DFT results

We ran the study of adsorption in HSE06 (starting from r²SCAN's structures) on the (100) niobium monoxide surface (Pm-3m, No. 221) and found that its adsorption energy E_ads of H at the HSE06 level is -0.669 eV.
We ran r²SCAN+rVV10 on Gd6WO12 (R-3, No. 148) and found that its ΔHf is -3.57 eV atom⁻¹. As measured, Gd6WO12 (phase not stated) has a formation enthalpy of -6410.3 kJ/mol (298 K).
We ran r²SCAN+D4 on Bi2TiO5 (Cmc21, No. 36) and found that its volume is 15.5 Å³/atom.
When Sr8Ca15MgSb16 (Cm) is calculated with HSEsol, the density ρ is 3.88 g cm⁻³ and the energy relative to competing phases is 6 meV atom⁻¹.
When ordered AgGaTe1.5S0.5 (C2, No. 5) is calculated with r²SCAN+rVV10, the volume is 27.6 Å³/atom.
When Hf2Co2Ga (Immm, No. 71) is calculated with DFT (r2SCAN), the magnetic moment per atom is 0.31 μ_B/atom.
When beta-GaAlO3 is calculated with r²SCAN+rVV10, the shear modulus is 95 GPa and the Young's modulus is 246 GPa.
When the (110) BaZnIn3 surface (I4mm, No. 107) is calculated with DFT (r2SCAN), the surface formation energy is 0.72 J/m2.
We ran DFT (r2SCAN) on LiSc3Ru2 (P4/mmm, No. 123) and found that its density ρ is 5.07 g cm⁻³, its energy relative to competing phases is 18 meV atom⁻¹, its cohesive energy per atom is 4.83 eV atom⁻¹ and its DOS at EF is 0.48 per eV per atom.
We ran hybrid DFT (HSE06) on CuIn5S8 thiospinel and found that its theoretical bandgap is 1.15 eV. Experiment gives CuIn5S8 (alloy, Fd-3m) a band gap of 1.3 eV (optical absorption).
When celestine (strontium sulfate) is calculated with DFT (r2SCAN), the volume is 12.8 Å³/atom. Experiment gives it a volume of 12.78 Å³/atom (diffraction).
We ran r²SCAN+rVV10 on Mn2ZrS6 (P-3m1, No. 164) (remark: the magnetic order is undecided) and found that its largest atomic magnetic moment is 3.15 μB, its volume magnetization μ0M is 0.39 T and its energy change from FM to the most stable non-FM ordering is 0.0 meV per magnetic atom.
When CdGa2SnAs4 (I-42m) is calculated with DFT (PBEsol), the bulk modulus is 61 GPa.
We ran DFT (r2SCAN) on V3W5 (P4/mmm, No. 123) and found that its shear modulus is 99 GPa and its Young's modulus is 266 GPa.
When the (11-21) SrMg5 surface (P6/mmm, No. 191) is calculated with DFT (r2SCAN), the work function φ is 3.45 eV.
When the (130) Ti2Zn2In surface (Cmmm, No. 65) is calculated with DFT (r2SCAN), the surface formation energy is 1.54 J/m2.